When Li2AgSn [#216] is calculated with r2SCAN meta-GGA, the cell volume per atom is 17.5 Å³/atom. Measurements on it find a volume of 17.58 Å³/atom (diffraction).
When Mo2O2Br7Cl [P1] is calculated with r2SCAN+rVV10 (remark: doubtful), the hole effective mass (harmonic mean over directions) is 2.297 m_0.
We ran DFT (PBEsol) on CdSnO2 [#122] (with the lattice vectors of CdZnO2) and found that its DOS near EF (about ±0.2 eV) is 0.259 states/eV per atom.
When ZrNi5 [Cmmm] (-0.8% uniaxial strain along [010]) is calculated with PET-OMAD-S (machine-learned potential), the lowest optical-branch frequency at the BZ center (negative for an imaginary mode) is 135.7 cm^-1.
We ran DFT (PBEsol) on Ag5In [#189] (remark: without LO-TO splitting) and found that its highest-frequency Γ mode without LO–TO splitting is 170 cm^-1.
We ran HSE06 hybrid DFT on SrSc2O4 [Ama2] (+1% biaxial strain in the (010) plane, other dimensions held) and found that its calculated band-gap energy is 4.91 eV.
We ran r2SCAN meta-GGA on AgCu2PS4 [#31] and found that its calculated band-gap energy is 1.52 eV.
When Ga2Se2Te [#12] is calculated with r2SCAN meta-GGA, the DOS near EF (about ±0.4 eV) is 0.434 states/eV per atom.
We ran DFT (PBEsol) on YAgCuSi2 [#119] and found that its elastic tensor component C33 is 214.7 GPa, its elastic tensor component C44 is 83.40 GPa, its direction-averaged ωp is 4.479 eV, its free-carrier plasma energy in the ab plane is 4.642 eV, its c-axis unscreened plasma energy is 4.133 eV and its directionally averaged resistivity–mean free path product is 19.98 10⁻¹⁶ Ω m².
When ordered In0.25Al0.75As0.25P0.75 [#38] is calculated with r2SCAN meta-GGA, the cell volume per atom is 22.3 Å³/atom.
When BSiPN4 [#146] (under biaxial strain of +4.5% in the (10-10) plane, other dimensions fixed) is calculated with HSE06 hybrid DFT, the calculated direct band gap is 5.664 eV.
We ran r2SCAN meta-GGA on ordered Sn0.5Ge0.5O2 [#119] (under biaxial strain of -1% in the (001) plane) and found that its unit-cell edge length a is 3.825 Å, its lattice parameter c is 9.793 Å, its density is 5.918 g/cm3, its mean nearest-neighbour distance is 1.917 Å, its minimum first-shell coordination distance d_min of O is 1.872 Å and its maximum first-shell O–neighbour separation r_max is 2.105 Å.
When Na2HgSiS4 [#121] is calculated with DFT (PBEsol) (remark: without LO-TO splitting), the highest-frequency Γ mode without LO–TO splitting is 525 cm^-1.
We ran DFT (PBEsol) on ordered Ga0.5Al0.5BN2 [#8] (remark: without LO-TO splitting) and found that its highest-frequency Γ mode without LO–TO splitting is 990 cm^-1.
When sinoite (disilicon dinitride oxide) (under biaxial strain of +1.5% in the (001) plane) is calculated with mBEEF, the strain energy is 6.081 meV atom⁻¹ and the mean in-plane stress (negative in compression) is 6.065 GPa.
When MnCo2Sn3 [#65] is calculated with HSE06 hybrid DFT (remark: doubtful: it relaxed to a cell whose proportions differ from the given one's by over 8%), the formation enthalpy is -0.12 eV per atom.
When ordered K2S0.5Se0.5 [#123] is calculated with DFT (PBEsol), the calculated band-gap energy is 2.19 eV.
We ran r2SCAN meta-GGA on Na2LiZr3Rh3Sn3 [#44] (remark: doubtful) and found that its conduction-band effective mass is 1.88 m_0.
When Sr2Ni3AuZn4 [Amm2] is calculated with r2SCAN meta-GGA (remark: doubtful), the enthalpy of mixing ΔH_mix from the I4/mmm end members SrAu2Zn2 and SrNi2Zn2 is -5.255 meV atom⁻¹.
When AuCuInGaTe2Se2 [#1] is calculated with DFT (PBEsol), the VRH shear modulus G is 20.69 GPa, the isotropic Young's modulus in the Voigt–Reuss–Hill (VRH) scheme is 55.48 GPa, the highest Gamma-point phonon wavenumber of the calculated cell is 227.8 cm^-1, the enthalpy of mixing ΔH_mix from the I-4 end members AuCuInGaTe4 and AuCuInGaSe4 is 8.156 meV atom⁻¹, the Voigt-Reuss-Hill Poisson ratio ν_VRH is 0.341 and the polycrystalline longitudinal elastic wave velocity vl is 3.584 km s⁻¹.
We ran rSCAN on Zr6CuGa [#200] and found that its cell volume per atom is 20.2 Å³/atom.
When Y2LuGaN [#123] is calculated with r2SCAN+SOC, the formation enthalpy is -1.13 eV per atom.
We ran HSE06 hybrid DFT on ordered LiMg0.5Hg0.5Sb [#115] and found that its calculated band-gap energy is 0.73 eV.
We ran HSE06 hybrid DFT on tin dioxide [#62] and found that its calculated band-gap energy is 3.29 eV. In experiments on SnO2 (rutile, P42/mnm), the band gap is 3.8 eV (powder, UV-vis-NIR diffuse reflectance).
We ran TASK on Ag2ZnGeSe2S2 [#5] and found that its hole effective mass (harmonic mean over directions) is 0.463 m_0.
We ran HSE06+D3 on SiCl3 [R-3] (at 4 GPa) and found that its calculated direct band gap is 6.361 eV.
We ran r2SCAN meta-GGA on Ta3Nb2Ag [#123] and found that its density is 12.91 g/cm3, its mean nearest-neighbour distance is 2.825 Å, its unit-cell edge length a is 3.351 Å, its lattice parameter c is 9.583 Å and its avg. NN distance at the Ag site (14 neighbors) is 3.068 Å.
We ran HSE06+D3(BJ) on ZrTiSnS6 [P3m1] (-2% uniaxial strain along [11-20]) and found that its cell volume per atom is 20.1 Å³/atom.
When Ge2S3 [#148] (-2% uniaxial strain parallel to [0001]) is calculated with rVV10, the lowest optical-branch frequency at the BZ center (negative for an imaginary mode) is 73.40 cm^-1.
When VRu2 [Immm] (+0.8% biaxial strain in the (100) plane) is calculated with WC, the DOS near EF (about ±0.2 eV) is 1.420 states/eV per atom and the mean Fermi velocity ⟨vF⟩ is 3.191 10⁵ m/s.
We ran PET-OMAD-S (machine-learned potential) on Ta3TiC2Sn2 [#156] and found that its VRH shear modulus G is 73.66 GPa, its isotropic Young's modulus in the Voigt–Reuss–Hill (VRH) scheme is 192.0 GPa, its elastic tensor component C11 is 242.8 GPa, its elastic tensor component C12 is 103.9 GPa, its elastic tensor component C13 is 131.8 GPa and its elastic tensor component C33 is 246.4 GPa.
When RbKCdO2 [#107] is calculated with AK13, the conduction-band effective mass is 1.55 m_0.